Crystal	Space group	Case	lab value	Method	Remark	Result
GeSSe	Pmmn, no. 59	periodic 4/4 multilayer	-	evGW0@r2SCAN	-	theoretical band-gap energy 1.42 eV
Cs2MoI3Br3	P3m1	1 + 1 superlattice	-	r²SCAN	-	formation energy from the elements -1.30 eV/atom
GdIr4LuTi4	P4/nmm, no. 129	periodic 2/2 multilayer	-	r²SCAN	-	net magnetization 0.80 Bohr magnetons per atom
Nb2Pd3Pt3	Pmmm, no. 47	periodic 1/1 multilayer	-	WC	-	theoretical band-gap energy 0.00 eV
sphalerite (SZn)	-	-	volume 20.51 Å³/atom (diffraction)	Stillinger-Weber (force field)	-	volume per atom 19.7 Å3/atom
SrMg2InO	P4/mmm	-	-	OFR2	doubtful: it includes the strain energy of another functional's geometry	formation energy from the elements -1.01 eV/atom
AlB2-type B2Mg	-	-	formation enthalpy -51.5 kJ/mol (calorimetry)	WC	-	formation energy from the elements -0.14 eV/atom
TaTeS3	Ama2	-	-	r²SCAN	-	average DOS within approximately ±0.4 eV of the Fermi level 0.277 states/eV per atom